First-principles data

- IrPdSr4 [No. 15], (001) surface plane, t_film = 12.8 Å: MS-B86bl (remark: doubtful: it includes the strain energy of another functional's geometry) surface energy per unit area 0.33 J/m^2
- Mg3Zn3S4Se2 [P3m1], Sb substituting for Zn (site 2 of 3), 1 in 12: AM05 net spin magnetic moment per cell 0.961 Bohr magnetons, largest on-site spin moment 0.262 Bohr magnetons
- corundum-type indium sulfide, Br at the S position, 1 in every 18 substituted: HSE06 theoretical width of the largest electronic gap close to E_F 1.108 eV, theoretical gap between the highest occupied and lowest unoccupied levels 0.000 eV; vs measured: undoped In2S3 (beta, tetragonal, I41/amd): band gap = 2.0 eV (single crystal, optical absorption)
- BrI3Mg2 [No. 6], neutral vacancy on the I sublattice (site 3 of 3), 24-atom host supercell, chemical potentials taken from the elemental phases: HSE06+D3(BJ) (remark: doubtful: it includes the strain energy of another functional's geometry) defect formation energy 4.18 eV
- S2TeZn3 [No. 160], Mg at the Zn position (next to 3 S and 1 Te), 1 in every 12 substituted: HSE06 (remark: doubtful: it includes the strain energy of another functional's geometry) ΔE_sub -1.23 eV
- AsBGaP [No. 160], at a (0001) biaxial strain of -1.2%, indices referred to the ordered structure's axes: DD-r2SCANH theoretical width of the largest electronic gap close to E_F 1.246 eV, theoretical gap between the highest occupied and lowest unoccupied levels 1.246 eV
- Cu3Ga4InY2 [No. 21], Sn at the Ga position (site 1 of 3), 1 in every 12 substituted: HSE06 ΔE_sub 0.25 eV
- LiORb [No. 62], As at the O position, 1 in every 8 substituted: HSE06 theoretical width of the largest electronic gap close to E_F 1.156 eV, theoretical gap between the highest occupied and lowest unoccupied levels 1.085 eV, net spin magnetic moment per cell 1 Bohr magnetons, largest on-site spin moment 0.454 Bohr magnetons
- MoPd4W [No. 59]: PET-OMat-S (machine-learned potential) incompressibility 210 GPa
- InPt6Sc [No. 123]: AM05 theoretical band-gap energy 0.00 eV
- Ag2CdSiS3Te [Cm], Br substituting for Te, 1 in 4: r²SCAN a-axis length 8.308 Å, b-axis length 8.037 Å, lattice parameter c 7.059 Å, ⟨d_NN⟩ (dopant site, 4-fold coordination) 2.942 Å, volume change per atom 0.510 %
- AgAlGeO4 [No. 82], Pb at the Al position, 1 in every 5 substituted: PBEsol net spin magnetic moment per cell 0.926 Bohr magnetons, largest on-site spin moment 0.124 Bohr magnetons
- Rh2Sn4Zn [No. 166], neutral antisite Sn on the Zn sublattice, 28-atom host supercell, chemical potentials taken from the elemental phases: optPBE-vdW (remark: doubtful: it includes the strain energy of another functional's geometry) defect formation energy 0.52 eV
- Na4InBr5 [I4/m], (100) surface, 19.2 Å film: r2SCAN+D4 surface energy per unit area 0.21 J/m^2
- AgBGeO4 [I-4], (100) surface, 12.1 Å film: r²SCAN EA 3.48 eV
- C5Hf4Zr [No. 87]: MACE-MPA-0 (machine-learned potential) c44 196.5 GPa, ν_H 0.214, polycrystalline longitudinal sound velocity 6.975 km/s, isotropic aggregate V_S 4.205 km/s, Debye temperature Θ_D from the average sound velocity 593.3 K
- layered LiO2Rh [No. 166], neutral antisite Rh on the Li sublattice, 28-atom host supercell, chemical potentials taken from the elemental phases: PBEsol defect formation energy 6.21 eV
- Pd3Au3Ag [P63/m], neutral Ag-on-Pd antisite, 28-atom cell: r²SCAN (remark: doubtful: the average over energy may be far from the value at the Fermi level itself, and can even change the other way) density of states within about 0.4 eV of the Fermi energy 0.485 states/eV per atom
- GaMgPd [No. 187], neutral antisite Mg on the Ga sublattice, periodic cell with 36 atoms: PBEsol density of states within about 0.4 eV of the Fermi energy 0.314 states/eV per atom
- F6LiRbRh [No. 149], (11-20) surface plane, t_film = 10.5 Å: r2SCAN+rVV10 EA 6.84 eV
- C3NbTi2 [No. 164], (10-10) surface plane, t_film = 13.3 Å: HSEsol density of states within about 0.2 eV of the Fermi energy 0.138 states/eV per atom
- AlAu2, (110) slab, roughly 10 Å in thickness, outermost Au sites occupied by Cu: HSE06 density of states within about 0.2 eV of the Fermi energy 0.208 states/eV per atom
- CTaTi3 [No. 12], neutral vacancy on the C sublattice, 30-atom host supercell, chemical potentials taken from the elemental phases: SevenNet-0 (machine-learned potential) defect formation energy 2.06 eV
- 2H-tungsten diselenide [No. 194], Te at the W position, 1 in every 8 substituted: HSE06+D3(BJ) theoretical width of the largest electronic gap close to E_F 0.478 eV, theoretical gap between the highest occupied and lowest unoccupied levels 0.065 eV; vs measured: undoped WSe2 (2H, P63/mmc): band gap = 1.2 eV (bulk, indirect)
- Ba2CoN2, (001) slab, thickness ≈ 13 Å, indices referred to the ordered cell, C substituted for the outermost N: HSE06 theoretical band-gap energy 1.17 eV
- NbRbS3 [No. 36]: PBEsol a-axis length 7.024 Å, b-axis length 12.13 Å, lattice parameter c 5.885 Å, ρ 3.637 g/cc, mean nearest-neighbour distance 2.539 Å, minimum nearest-neighbour distance 2.259 Å
- Mg8Ag6Sn, (10-11) film, about 13 Å thick (on the ordered crystal's own axes), with Li for the outermost Ag: HSE06 WF 3.55 eV
- Au3Cu3Zn5 [No. 8]: HSE06 density of states within about 0.4 eV of the Fermi energy 0.219 states/eV per atom, excess enthalpy over a mechanical mixture of C2/m Au3Cu8 and C2/m Au3Zn8 -63.83 meV per atom
- BaO6RhSb [No. 149]: PBEsol c13 54.59 GPa, c33 102.0 GPa, c44 32.99 GPa, largest on-site spin moment 0.913 Bohr magnetons, ν_H 0.328
- C6Cr23 [No. 225], Mo at the Cr position (3-fold site), 1 in every 23 substituted: HISS (remark: doubtful: the cells may differ in a second way, such as a distortion that only some of them made, so their differences needn't come from the stated change) density of states within about 0.4 eV of the Fermi energy 0.380 states/eV per atom
- SrTe [P63/mmc], (10-10) surface, 15.9 Å film: GW (G0W0@r2SCAN) theoretical direct band gap 3.485 eV; vs measured: bulk SrTe (Fm-3m): smallest direct gap = 3.6 eV (optical spectroscopy)
- Pt4S3Se7V [No. 8], two-dimensional crystal, 1L: HSE06+D3(BJ) net magnetic moment μ 0.07 μ_B/atom